Simulation summary

half-Heusler LiInSn | GGA-PBEsol (remark: without LO-TO splitting) | top optical phonon: 224 cm⁻¹
rock-salt TiC (Fm-3m) | GFN1-xTB (tight binding) (remark: without LO-TO splitting) | top optical phonon: 381 cm⁻¹
2H-SiC (P63mc), -0.75% biaxial strain in the (10-10) plane | PET-OMat-S+D3(BJ) (machine-learned potential) (remark: without LO-TO splitting) | top optical phonon: 851 cm⁻¹ [observed: unstrained SiC (3C (zinc blende), F-43m): highest zone-centre phonon 797.5 cm⁻¹ (292 K, FTIR reflectance)]
RhAgCu$_2$ intermetallic (P4/mmm) | GGA-PBEsol (remark: without LO-TO splitting) | top optical phonon: 246 cm⁻¹
RuCuTi2 (P4/mmm) | PW91 (remark: without LO-TO splitting) | top optical phonon: 306 cm⁻¹
B1 NaI | GGA-PBEsol (remark: without LO-TO splitting) | top optical phonon: 119 cm⁻¹ [observed: NaI (Fm-3m): highest zone-centre phonon 115 cm⁻¹ (film, far-infrared transmission)]
Ru$_2$Ti$_3$ intermetallic (I4/mmm) | r²SCAN (remark: without LO-TO splitting) | top optical phonon: 332 cm⁻¹
tetragonal BaO$_2$, -2.4% (001) biaxial strain | SevenNet-0 (machine-learned potential) (remark: without LO-TO splitting) | top optical phonon: 858 cm⁻¹ [observed: unstrained BaO2 (I4/mmm): highest zone-centre phonon 843 cm⁻¹ (powder, Raman)]
CaCu5-type SrCu$_5$ (P6/mmm) | GGA-PBEsol (remark: without LO-TO splitting) | top optical phonon: 255 cm⁻¹
CsK$_2$Bi intermetallic (Fm$\bar{3}$m) | GGA-PBEsol (remark: without LO-TO splitting) | top optical phonon: 105 cm⁻¹
WMoAgAl5 (P4/mmm) | EAM (force field) (remark: without LO-TO splitting) | top optical phonon: 269 cm⁻¹
L12 ScAl$_3$ | PET-OMAD-S (machine-learned potential) (remark: without LO-TO splitting) | top optical phonon: 327 cm⁻¹